Calculations on Mg replacing Al (next to 8 Al and 4 Ti) in Al2Ti [#141] (1 in 16) with DFT-LDA (remark: doubtful: it includes the strain energy of another functional's geometry) yield a substitution energy of 1.06 eV.
Calculations on a neutral Mo-on-Ag antisite (site 1 of 2) in Ag2AlMo12Pt [#10] (32-atom cell) with DFT (r2SCAN) yield a density of states within about 0.4 eV of the Fermi level of 0.681 states/eV per atom.
With hybrid DFT (HSE06), we obtain for Cu2Se4SnTl2 [#42] a volume of 25.4 Å³ per atom.
Calculations on Sb2Te2Se3 [C2/m] with rev-vdW-DF2 yield a density of 5.646 g/cm³, a mean distance to the nearest neighbour of 2.775 Å and a mean distance from Te to its 2 nearest neighbours of 2.885 Å.
With hybrid DFT (HSE06), we obtain for the (11-20) surface of YbHgSn [P63mc] (7.2 Å film) an ionization energy of 4.18 eV.
Calculations on C replacing N (site 1 of 2) in Al4N3P [#36] (1 in 18) with r2SCAN+D4 (remark: doubtful: it includes the strain energy of another functional's geometry) yield a substitution energy of 3.78 eV.
Calculations on Ge replacing In in InNi4U [#216] (1 in 4) with DFT (PBEsol) yield a substitution energy of -0.26 eV.
With mBEEF, we obtain for Zn replacing Cu in BiCuYb [#36] (1 in 8) (remark: doubtful) a density of states within about 0.4 eV of the Fermi level of 0.204 states/eV per atom.
With DFT (r2SCAN), we obtain for a neutral missing N atom (next to 4 Cr, 1 Ti and 1 Zr) in CrN3TiZr [#107] (30-atom cell) (remark: doubtful) a density of states within about 0.4 eV of the Fermi level of 0.355 states/eV per atom, a spin polarisation near the Fermi level of -17.96 %, a net spin moment of the cell of 11.92 μB and a largest spin moment on one atom of 2.623 μB.
Calculations on Mo4N8TiV2Zr [#12] with vdW-DF3-opt1 (remark: doubtful: it includes the strain energy of another functional's geometry) yield an energy of mixing from ZrVMo2N4 and TiVMo2N4 in the P2/m structure of 6.110 meV/atom.
Calculations on Sb replacing As (next to 6 Os and 3 Zr) in AsOsZr [#157] (1 in 9) with hybrid DFT (HSE06) yield a substitution energy of 0.93 eV.
With PET-OMAD-S (machine-learned potential), we obtain for a neutral missing Pt atom (6-fold site) in CaCu5-type Pt5Sr (36-atom cell, Sr-rich) a formation energy of 0.63 eV.
Calculations on a neutral Li-on-Sc antisite in LiScNiSi [F-43m] (32-atom cell, from the pure elements) with hybrid DFT (HSE06) (remark: doubtful: it includes the strain energy of another functional's geometry) yield a formation energy of 1.75 eV.
Calculations on Pd replacing B in BMg3N3 [#194] (1 in 8) with r2SCAN+rVV10 yield a substitution energy of 5.88 eV.
With PET-MAD-S 1.6 (machine-learned potential), we obtain for the (110) surface of Pd2AgSb [Fm-3m] (4.6 Å film) a surface energy of 0.83 J/m².
With SevenNet-0 (machine-learned potential), we obtain for TiZn6 [#166] (remark: without LO-TO splitting) a highest zone-center phonon of 220 cm⁻¹.
With hybrid DFT (HSE06), we obtain for a (001) slab of AsBaCu [#198] (13.2 Å film) a mean distance to the nearest neighbour of 2.661 Å, a distance between the film's outermost nuclei of 11.97 Å and a shortest distance between two atoms of 2.295 Å.
Calculations on InAl8 [I4/mmm] with TASK yield a density of states within about 0.2 eV of the Fermi level of 0.351 states/eV per atom.
Calculations on a neutral missing Rb atom in As2CdRb2Sr [#115] (24-atom cell, from the pure elements) with DFT (r2SCAN) yield a formation energy of 2.29 eV.
With DFT (r2SCAN), we obtain for O6Se2Ti [#14] a computed band gap of 2.93 eV.
Calculations on a neutral Ni vacancy in Hf2ZrNi4Si4 [C2/m] (33-atom cell) with DFT (r2SCAN) yield a mean outward shift of the defect site's first shell of neighbours of -0.029 Å and a largest shift of a host atom of 0.071 Å.
With MS1, we obtain for In replacing Sr in cubic double perovskite AlO6Sr2Ta (25% In) (remark: doubtful: the moment doesn't fit the electron count, so bands are partly filled on this k-mesh) a net spin moment of the cell of 0.874 μB and a largest spin moment on one atom of 0.435 μB.
With GAM, we obtain for a neutral Ti-on-Sr antisite (site 2 of 2) in Sr3NbTi2O9 [P-3m1] (30-atom cell, from the pure elements) a formation energy of 3.82 eV.
Calculations on InAlSb2 [Pm] with hybrid DFT (HSE06) yield a computed widest gap near the Fermi level of 1.228 eV and a computed gap between filled and empty levels of 1.228 eV.
Calculations on a (10-10) slab of F6Li2Nb [#162] (17.1 Å film) with DFT (r2SCAN) yield a surface energy of 0.36 J/m².
Calculations on F replacing O (next to 1 Ti and 2 V) in O4TiV [#109] (1 in 24) with DFT (PBEsol) yield a density of states within about 0.4 eV of the Fermi level of 0.357 states/eV per atom, a spin polarisation near the Fermi level of 83.40 %, a net spin moment of the cell of 7 μB and a largest spin moment on one atom of 1.034 μB.
With DFT (PBEsol), we obtain for P replacing Zn in tetragonal O4V2Zn (1 in 4) (remark: not the ground state) a substitution energy of 1.47 eV.
Calculations on a neutral missing S atom (site 1 of 3) in a sheet of S3Se5Sn2V2 (36-atom cell) with DFT (r2SCAN) yield a height between the outermost atoms of 3.473 Å, a mean outward shift of the defect site's first shell of neighbours of 0.580 Å and a largest shift of a host atom of 0.598 Å.
With r2SCAN-L, we obtain for Al2Ni2Sc [#129] a density of states within about 0.2 eV of the Fermi level of 0.639 states/eV per atom.
With hybrid DFT (HSE06), we obtain for a (010) slab of Ga2In3P5 [#44] (10.1 Å film) a mean distance to the nearest neighbour of 2.428 Å, a distance between the film's outermost nuclei of 8.276 Å and a shortest distance between two atoms of 2.378 Å.
Calculations on a neutral O interstitial in FrHO [#36] (36-atom cell) with MS1 yield a net spin moment of the cell of 2 μB and a largest spin moment on one atom of 1.024 μB.
Measurements on GeMgO3 (Pbca) find an optical gap of 5.68 eV (polycrystal, 295 K, diffuse reflectance). With TASK, we obtain for ilmenite-type GeMgO3 [#148] a computed widest gap near the Fermi level of 6.042 eV and a computed gap between filled and empty levels of 6.042 eV.